L12 uranium trialuminide / r2SCAN, corrected for spin-orbit coupling / formation enthalpy -0.29 eV/atom; vs measured: formation enthalpy -105.4 kJ/mol, or -0.2732 eV/atom (powder, 293 K, acid solution calorimetry)
perovskite rubidium manganese trifluoride / r2SCAN+D3 (remark: in its own antiferromagnetic order) / net magnetization 0.00 μB/atom
hexagonal Hg<sub>3</sub>AsS<sub>4</sub>Br (#186) / r2SCANh / formation enthalpy -0.30 eV/atom
Zn3P2S8 (P-4n2), on the r2SCAN structure / DD-r2SCANH with spin-orbit coupling / computed minimum direct band gap 3.99 eV; vs measured: band gap 3.12 eV (optical)
pyrochlore Sn<sub>2</sub>Ta<sub>2</sub>O<sub>7</sub>, at the r²SCAN equilibrium geometry / an optimally tuned hybrid with spin-orbit coupling / computed band gap E<sub>g</sub> 2.88 eV
A15 triniobium germanide (#223) / LDA / cell length a 5.069 angstrom; vs measured: a = 5.143 Å (A15, CVD, unirradiated, about 76 at% Nb, X-ray diffraction)
Th3P4-type La<sub>3</sub>S<sub>4</sub> / r2SCAN+rVV10 / cell length a 8.719 angstrom; vs measured: a = 8.7 Å (diffraction)
orthorhombic CaMn<sub>2</sub>O<sub>4</sub> (#57) / rVV10 (remark: in its own antiferromagnetic order) / net magnetization 0.00 μB/atom